Calculations on Sr₃Bi₂Se₄Te₂ (space group R3̄m, #166) (on the lattice of Sr3Bi2S4Te2) with rVV10 yield a C33 of 81.01 GPa, a C44 of 44.64 GPa and a ν_H of 0.286.

Calculations on NbPtSSe₃ (space group P3m1, #156) with rVV10 yield an average volume per atom of 22 A^3/atom.

With r2SCAN+D3(BJ), we obtain for Hf₂NbSe₂Te₄ (space group P3m1, #156) (+1.5% biaxial strain in the (0001) plane) a lattice parameter a of 3.843 Å, a c-axis lattice parameter of 19.68 Å, a crystallographic density D_x of 7.378 g/cm³, a mean nearest-neighbour distance of 2.788 Å, a distance from hafnium to the closest atom in its first coordination shell of 2.685 Å and a longest center-to-vertex distance in the Hf coordination polyhedron of 2.854 Å.

With HSE06, we obtain for CsHgScF6 (space group P312) a calculated lowest direct bandgap of 5.402 eV.

With MN12-L, we obtain for NiAs-type MgTe (-1% uniaxial strain along [11-20]) a hole eff. mass (directional harmonic avg.) of 0.525 m_0.

Calculations on Nb₂Al (space group I4/mmm, #139) with HSE06 yield an average volume per atom of 17 A^3/atom.

Calculations on Sr₂Cu₂GaGe₃ (space group Amm2, #38) with OFR2 yield a density of states N(E) averaged over approximately E_F ± 0.2 eV of 0.408 states/eV per atom.

With r2SCAN, we obtain for Mn₁₄VCo (space group P4/mmm, #123) an average volume per atom of 11 A^3/atom.

Calculations on TaNb₂Si₃Ge₃ (space group C2, #5) with SevenNet-l3i5 (machine-learned potential) yield an average volume per atom of 16 A^3/atom.

With rSCAN, we obtain for Al₆N₅P (space group R3, #146) (remark: doubtful: it includes the strain energy of another functional's geometry) a formation energy of -1.3 eV atom⁻¹.

Calculations on ZnAuSb (space group P63mc) (+1.5% biaxial strain in the (0001) plane) with PET-OMat-S (machine-learned potential) yield an elastic strain energy of 3.083 meV atom⁻¹ and an average in-plane stress (tensile positive) of 1.108 GPa.

With r2SCAN, we obtain for Sc₂Ti₂BiSb (space group I4mm, #107) a formation energy of -0.6 eV atom⁻¹.

With PBEsol, we obtain for ordered ZnHf₀.₅Zr₀.₅N₂ (space group P2/m, #10) a calculated VBM–CBM gap of 1.4 eV.

Calculations on Cu4Ag2PdIn3Sn2 (space group Pm) (+2% uniaxial strain along [001]) with PBEsol yield a density of states N(E) averaged over approximately E_F ± 0.4 eV of 0.357 states/eV per atom and a σ_uniaxial (tensile > 0) of 1.024 GPa.

Experiment gives unstrained FePt (P4/mmm) a net moment of 1.7 μB/atom. Calculations on L10 FePt (+3% shear strain between [110] and [001]) with r2SCAN yield a net magnetic moment μ of 1.8 μ_B/atom.

Calculations on Ru₄CoAu₄ (space group I4/mmm, #139) with HSE06 yield a net magnetic moment μ of 0.9 μ_B/atom.